At the PET-MAD-S 1.6 (machine-learned potential) level, a (110) slab of chalcopyrite copper indium diselenide in I4̄2d, #122 (film thickness 8.2 Å) shows a γ_surf of 0.42 J m-2.
According to PBEsol, Zr₄SiN₃ in P2/m, #10 has an atomic volume of 13.7 Å^3/atom.
At the PBEsol level, an atomically thin sheet of Y₆I₅Cl (remark: doubtful) shows a vacuum work function of 4.45 eV.
At the PBEsol level, Mg at the Fe position (Mg_Fe) in calcite-type iron borate (1 out of 8) shows a total magnetic moment per cell of 4 μ_B and a largest atomic spin magnetic moment of 3.755 μ_B.
According to PBEsol, a (112̄0) slab of ordered Ga₀.₅Al₀.₅P in P3m1, #156 (film thickness 5.7 Å) has an ionization energy of 5.74 eV.
According to optB88-vdW, Heusler TiRu2Al in Fm-3m (remark: doubtful: it includes the strain energy of another functional's geometry) has an enthalpy of formation of -0.75 eV atom⁻¹.
According to HSE06@PBE, the (100) surface of CsKH2F4 in I422 (11.9 Å film) (remark: doubtful: the cells may differ in a second way, such as a distortion that only some of them made, so their differences needn't come from the stated change) has a calculated band gap of 8.44 eV.
According to PBEsol, a (101̄0) slab of Al₂Cu in P3̄m1, #164 (film thickness 12.5 Å) has a D(E) averaged from about 0.2 eV below to about 0.2 eV above EF of 0.357 states/eV per atom.
At the SevenNet-l3i5+D3(BJ) (machine-learned potential) level, BiSbSeTe₂ in R3m, #160 shows a shear modulus (VRH average) of 16.05 GPa, an isotropic Young's modulus in the Voigt–Reuss–Hill (VRH) scheme of 41.80 GPa, a C11 of 64.87 GPa, a C12 of 25.60 GPa, a C13 of 26.87 GPa and a C33 of 38.48 GPa.
According to PBE, a (0001) slab of hcp ruthenium in P6₃/mmc, #194 (film thickness 8.6 Å) has a D(E) averaged from about 0.2 eV below to about 0.2 eV above EF of 1.265 states/eV per atom.
Experiment gives GeO2 (P42/mnm) a volume of 9.21 Å³/atom (diffraction). At the PBE level, alpha-cristobalite germania in P4₁2₁2, #92 shows an atomic volume of 15.7 Å^3/atom.
Experiment gives CoCl2 (R-3m) an ordered moment of 3.1 μB (rhombohedral, for Co, neutron diffraction). According to vdW-DF-cx, CdCl2-type CoCl2 in R-3m has a largest atomic spin magnetic moment of 2.459 μ_B.